Benchmark for scheelite-type YAsO4

### Lattice constant c
| source | value | notes |
|---|---|---|
| r2SCAN | 11.21 Å | calculated |
| HSE06 | 11.21 Å | calculated |
| PBEsol | 11.14 Å | calculated |
| lab | 11.207 Å | single crystal, single-crystal X-ray diffraction |

### Bulk modulus
| source | value | notes |
|---|---|---|
| r2SCAN | 159 GPa | calculated |
| r2SCAN+rVV10 | 165 GPa | calculated |
| MACE-MPA-0 (machine-learned potential) | 143.3 GPa | calculated |
| PBEsol | 156.4 GPa | calculated |
| PET-OMAD-S (machine-learned potential) | 150.3 GPa | calculated |
| PET-MAD-S 1.6 (machine-learned potential) | 154.1 GPa | calculated |
| LDA | 172.3 GPa | calculated |
| lab | 149 GPa | powder, 295 K, synchrotron XRD in a diamond-anvil cell |

### Lattice constant a
| source | value | notes |
|---|---|---|
| r2SCAN | 5.005 Å | calculated |
| PBEsol | 4.996 Å | calculated |
| HSE06 | 4.99 Å | calculated |
| lab | 4.982 Å | single crystal, single-crystal X-ray diffraction |